r2SCAN+U run on Cu2MoO5 (C2/m) finished: mean atomic volume = 13.4 Å³/atom
r2SCAN+rVV10 run on AlTiNS2 (Pmmn) finished: mean atomic volume = 17.8 Å³/atom
r²SCAN run on GdInO2 (R-3m) finished: mean atomic volume = 17.2 Å³/atom
r²SCAN run on TiIrO4 (P2/c) finished: mean atomic volume = 10.5 Å³/atom
r²SCAN run on Ti2RuO6 (I41/amd) finished: mean atomic volume = 11.6 Å³/atom
r2SCANh run on Sr2RuH6 (Fm-3m) finished: mean atomic volume = 12.1 Å³/atom; vs lab value: volume 12.19 Å³/atom (diffraction)
GGA-PBEsol run on Ti2BS (P63/mmc) finished: mean atomic volume = 12.9 Å³/atom
r²SCAN run on CuSc2TaN4 (P21/m) finished: mean atomic volume = 11.3 Å³/atom
r²SCAN run on Al3TiO5N (P1) finished: mean atomic volume = 9.1 Å³/atom
r2SCANh run on LiRhS2 (P-3m1) finished: mean atomic volume = 15.7 Å³/atom
r2SCAN+rVV10 run on PbO2 (Fm-3m) finished: mean atomic volume = 12.4 Å³/atom; vs lab value: PbO2 (P42/mnm): volume 13.87 Å³/atom (diffraction)
r2SCAN+rVV10 run on AgAs3 (I-42d) finished: mean atomic volume = 24.1 Å³/atom
r²SCAN run on marcasite-type RuN2 finished: mean atomic volume = 9.0 Å³/atom
r²SCAN run on Zr3Pt4Sb4 (P-43m) finished: mean atomic volume = 23.3 Å³/atom
GGA-PBEsol run on Fe4N (I4/mmm) finished: mean atomic volume = 10.0 Å³/atom; vs lab value: Fe4N (P-43m): volume 10.89 Å³/atom (diffraction)
r2SCAN+rVV10 run on CuTiO2(TeO3) (P21/c) finished: mean atomic volume = 12.4 Å³/atom